Bi3W2SbO12 (P1) / strained cells' levels (r2SCAN, without spin-orbit coupling) / electron DP constant: 2.2 eV
orthorhombic Sc₄As₃Te (No. 65) / r2SCAN+rVV10 / E_form: -1.56 eV atom⁻¹
tetragonal SnMgLi₂S₄ (No. 82) / r2SCAN / net spin moment: 0.00 μB per atom
cubic PtAsP (No. 198) / r2SCAN+rVV10 / volumetric mass density: 9.99 g/cc / energy relative to the most stable decomposition products: 17 meV atom⁻¹ / crystal binding energy relative to isolated atoms: 4.92 eV atom⁻¹
trigonal V₂TiC₃ (No. 164) / r2SCAN / modulus of rigidity (G): 218 GPa / tensile modulus: 527 GPa
GaAlAsP (I212121), temperature: 300, mass of: As, mass: 31.0 / Boltzmann equation in the hybrid HSE06, with As's mass set to 31 / coherence fraction κ_C/κ_L at 300 K (HSE06 phonon BTE, one element's mass changed): 0.27 % / proportion of heat-carrying phonon scattering due to 4-phonon interactions at 300 K (Peierls-Boltzmann equation, HSE06 hybrid functional, one element assigned a different mass): 6.0 % / MFP above which phonons carry half of the heat at 300 K (HSE06 Boltzmann transport, mass of one element altered): 454.7 nm / lattice thermal conductivity along the a axis at 300 K from the Boltzmann transport equation using HSE06, with the mass of one element altered: 45.94 W/m-K / HSE06 phonon thermal conductivity in the b direction at 300 K from Boltzmann transport theory with one element's mass artificially altered: 45.70 W/m-K / lattice thermal conductivity along the c axis at 300 K (BTE, HSE06) with the atomic mass of one element altered: 38.07 W/m-K
orthorhombic AlCuSeS (No. 24) / r2SCAN / LTC in the direction of easiest heat flow at 300 K from the phonon Boltzmann equation at the r2SCAN level: 5.19 W/m-K
Y2SiI2 (R-3m), (0001) surface / r2SCAN+D4 / ionization potential (IP): 4.75 eV
SrBiO3 (P21/c) / derived from AMSET without the carriers' screening of phonons (r2SCAN's bands fitted to HSE06's, with spin-orbit coupling), and from the phonons' Boltzmann equation (r2SCAN) / p-type zT_max at 600 K with κ_lat extrapolated from 300 K: 0.4
CaAl2O4 (P63) / HSE06 / calculated band-gap energy: 5.99 eV
cubic AgCu₄Zr (No. 216) / PBEsol with the coupling to phonons / electronic heat capacity coefficient γ_el: 14.37 mJ/(mol K²)
triclinic Re₂Fe₂Ca₃O₁₂(101) surface (No. 1) / r2SCAN / surface energy γ: 1.00 J m⁻²
triclinic W₃AlO₈ (No. 2) / r2SCAN+U / calculated band-gap energy: 1.20 eV
Sc4S3 (Cmmm) / r2SCAN / volume: 19.1 Å³ per atom
beta-V2N (P-31m) / PBEsol / phonon-limited resistivity along the most conductive direction at 300 K: 23.91 μΩ·cm / ratio of the largest to the smallest principal resistivity: 1.42 / phonon-limited electrical resistivity at 77 K from the Ziman formula: 2.51 μΩ·cm / temperature coefficient of resistivity (TCR) due to electron-phonon scattering at 300 K: 0.413 % per K / electron mean free time in the Drude model at 300 K: 12.7 fs / ħω_p (PBEsol): 3.59 eV
alpha-CsSb, temperature: 600, carriers: holes, doping: 19 / r2SCAN's bands with HSE06's correction to the gap (with spin-orbit coupling) / calculated fundamental gap including spin–orbit effects: 1.07 eV [measured: CsSb (P212121): band gap = 0.8 eV]
trigonal TiK₂F₆ (No. 164) / r2SCAN+U+rVV10 / volume: 14.0 Å³ per atom [measured: volume = 14.63 Å³/atom (diffraction)]
Ba5B4O10F2 (C2/c) / r2SCAN / calculated band-gap energy: 5.29 eV
Li2Ca2Sn3 (Cmcm) / r2SCAN / bulk elastic modulus: 36 GPa
tetragonal BeCd₄Se₅ (No. 82) / r2SCAN with independent particles and G0W0's gap, where absorption reaches 1 per μm / photon energy at which the absorption coefficient reaches 1 μm⁻¹: 2.25 eV
Na2Mg2(SO4)3 (C2/c) / HSE06 / calculated band-gap energy: 7.47 eV
wolframite-type MoMnO₄ / r2SCAN+U+rVV10, with HSE06's ε∞ / max. Gamma-point phonon frequency (incl. LO/TO splitting): 872 cm⁻¹ / combined spectral width of the hyperbolic regions: 563 cm⁻¹
Y2HfN3 (Immm) / r2SCAN / bulk elastic modulus: 203 GPa
CaAg3Ga2 (Cmmm) / r2SCAN / net spin moment: 0.00 μB per atom